With PBEsol, we obtain for the (11-20) surface of CaV2As2 [P-3m1] (7.9 Å film) a near-Fermi-level density of states (DOS, window half-width ≈ 0.2 eV) of 0.753 states/eV per atom.
Calculations on tetragonal IrNa4O4 [I4/m] with SevenNet-0 (machine-learned potential) yield a V/N of 14 A^3/atom.
Calculations on the (100) surface plane of tetragonal HgIn2 [I4/mmm] (8.6 Å film) with PBE (remark: doubtful: it includes the strain energy of another functional's geometry) yield a surface energy σ of 0.5 J m-2.
Calculations on tetragonal C2NbTa [P4/mmm] with PBE yield a near-Fermi-level density of states (DOS, window half-width ≈ 0.4 eV) of 0.345 states/eV per atom and a ΔH_mix relative to TaC (Fm-3m) and NbC (Fm-3m) of -1.973 meV per atom.
Calculations on the (100) surface plane of orthorhombic Ge2HfPt [Pmn21] (5.8 Å film) with rev-vdW-DF2 (remark: doubtful: it includes the strain energy of another functional's geometry) yield a surface energy σ of 1.5 J m-2.
With PET-MAD-S 1.6 (machine-learned potential), we obtain for the (100) surface plane of tetragonal cesium lead bromide (CsPbBr3) [I4/mcm] (7.9 Å film) a surface energy σ of 0.1 J m-2.
With PBE, we obtain for the (100) surface plane of PbFCl-type BaClF (6.6 Å film) an electron affinity (EA) of 1.2 eV.
With RPBE, we obtain for triclinic Ge2O8SiSn [P1] (remark: doubtful: it includes the strain energy of another functional's geometry) an E_f of -1.7 eV per atom.
With PET-OMAD-S (machine-learned potential), we obtain for the (11-20) surface plane of trigonal diniobium carbide (Nb2C) [P-3m1] (4.7 Å film) a surface energy σ of 3.0 J m-2.
With mBJ, we obtain for In substituting for Sn (4-fold site) in Sn3N4 [I41/amd] (1 in 12) a net spin magnetic moment per cell of 1 Bohr magnetons and a largest on-site spin moment of 0.133 Bohr magnetons.
Calculations on the (001) surface plane of cubic indium arsenide (InAs) [Pa-3] (7.5 Å film) with r2SCAN (remark: doubtful: the cells may differ in a second way, such as a distortion that only some of them made, so their differences needn't come from the stated change) yield a nearest-neighbor distance averaged over all atoms of 2.618 Å, a distance between the top and bottom atomic planes of the slab of 6.782 Å and a separation of the closest pair of atoms of 2.605 Å.
In the lab, InTe (Fm-3m) shows a volume of 29.22 Å³/atom (diffraction). With PBE, we obtain for rock-salt indium monotelluride a V/N of 31 A^3/atom.
As measured, AlAs (F-43m) has a volume of 22.67 Å³/atom (diffraction). With PET-MAD-S 1.6+D3(BJ) (machine-learned potential), we obtain for zinc-blende AlAs [F-43m] a V/N of 23 A^3/atom.
Calculations on neutral antisite Si on the W sublattice in orthorhombic Si6TaW2 [Fmmm] (27-atom cell, from the pure elements) with PBE yield a formation energy E_f of 3.7 eV.
Calculations on W2ReO9 [Cmmm] with PBEsol yield a cell parameter a of 7.413 Å, a b of 12.76 Å and a lattice parameter c of 3.792 Å.
With PBEsol, we obtain for the (11-20) surface of Pb2SSe [P3m1] (5.0 Å film) a nearest-neighbor distance averaged over all atoms of 2.739 Å, a distance between the top and bottom atomic planes of the slab of 2.640 Å and a separation of the closest pair of atoms of 2.707 Å.